DFT results

| crystal | symmetry | case | theory | result | observed |
|---|---|---|---|---|---|
| SrWO4 (strontium tungstate) | #14 | temperature: 300 | r²SCAN | κph ∥ c (300 K, BTE, r2SCAN) 0.89 W/(m·K) | SrWO4 (I41/a): thermal conductivity = 2.948 W/(m K) (along c, 303.15 K, laser flash diffusivity with DSC specific heat) |
| AgGaSnSiP4 | Pc | temperature: 300, grain: 50 | r²SCAN | κph ∥ c (300 K, BTE, r2SCAN) 12.27 W/(m·K); κL/κL,bulk for a grain size of 50 nm (r2SCAN, 300 K) 19 % | - |
| MgGaAlO4 | #74 | temperature: 300, grain: 20 | r²SCAN | κph ∥ c (300 K, BTE, r2SCAN) 41.72 W/(m·K) | - |
| Be5Te4Se | Imm2 | temperature: 300 | r²SCAN+rVV10 | κph ∥ c (300 K, BTE, r2SCAN) 38.11 W/(m·K) | - |